Benchmark for Li5ReO6 (C2/m)

Volume: measured: 8.70 Å³/atom (diffraction) | calculated: r²SCANh 8.48 Å³/atom; GGA-PBEsol 8.554 Å³/atom; GGA-PBE 8.86 Å³/atom; r²SCAN 8.54 Å³/atom; SevenNet-0 (machine-learned potential) 9.023 Å³/atom; r²SCAN+rVV10 8.42 Å³/atom